Computed values

orthorhombic FeAlF5 (Immm, orthorhombic); SevenNet-0 (machine-learned potential); volume per atom: 12 Å³/atom; vs lab value: volume = 11.71 Å³/atom (diffraction)
monoclinic SeS2 (C2, monoclinic); r²SCAN+rVV10; volume per atom: 25 Å³/atom
orthorhombic BaSr2Zr2SnO9 (Cmmm, orthorhombic); DFT-r2SCAN; volume per atom: 14 Å³/atom
Cd4ZnSe5 (Cm); DFT-PBEsol; volume per atom: 27 Å³/atom
Ta3CN2 (Amm2); PET-MAD-S 1.6 (machine-learned potential); volume per atom: 12 Å³/atom
α-SnO (P4/nmm); DFT (LDA); volume per atom: 17 Å³/atom; vs lab value: volume = 18.13 Å³/atom (296 K, diffraction)
Cs2Ag2TiTe4 (P42/mcm); PET-OMat-S+D3(BJ) (machine-learned potential); volume per atom: 34 Å³/atom
rhombohedral Ti2AlGaO6 (R3, rhombohedral); DFT-PBEsol; volume per atom: 10 Å³/atom
tetragonal Cu2IBr (P-4m2, tetragonal); GFN1-xTB (tight binding); volume per atom: 27 Å³/atom
monoclinic Hf7TiC5 (Cm, monoclinic); DFT-PBEsol; volume per atom: 15 Å³/atom
ZnCdSn2O6 (R3); PBE+D3(BJ); volume per atom: 12 Å³/atom
diamond-cubic Ge (Fd-3m, cubic); GFN1-xTB (tight binding); volume per atom: 24 Å³/atom; vs lab value: volume = 22.64 Å³/atom (298 K, diffraction)
rhombohedral Sc2YInO6 (R3, rhombohedral); DFT (LDA); volume per atom: 12 Å³/atom
orthorhombic ScPdZn (Cmcm, orthorhombic); PET-MAD-S 1.6 (machine-learned potential); volume per atom: 17 Å³/atom
Nb6O3SiC2 (C2); DFT-PBEsol; volume per atom: 12 Å³/atom
tetragonal ZrTiPd2Sn2 (P-4m2, tetragonal); MACE-MPA-0 (machine-learned potential); volume per atom: 21 Å³/atom